Hf3Ti2Al3 [P63/mcm, hexagonal] by DFT-r2SCAN -> largest atomic moment 0.54 μB, magnetisation 0.00 T, size of the spin polarisation at Fermi level 0.00 %, lead of parallel spins over the best other order -4 meV per magnetic atom
La2Co3 [Cmce, orthorhombic] by DFT-r2SCAN -> largest atomic moment 1.64 μB, magnetisation 0.00 T, size of the spin polarisation at Fermi level 0.00 %, lead of parallel spins over the best other order -33 meV per magnetic atom [experiment: ordered moment 0.35 μB (powder, for Co, neutron diffraction)]
SrLaN2 [C2/m, monoclinic] by DFT-r2SCAN -> largest atomic moment 0.08 μB, magnetisation 0.00 T, size of the spin polarisation at Fermi level 99 %
orthorhombic FeGaO3 by r²SCAN+U -> largest atomic moment 3.88 μB, magnetisation 0.00 T, lead of parallel spins over the best other order -163 meV per magnetic atom [experiment: ordered moment 3.9 μB (for Fe, Fe1 site), saturation moment per atom 0.09 μB (orthorhombic Pc2_1n, ceramic, 5 K, vibrating sample magnetometry)]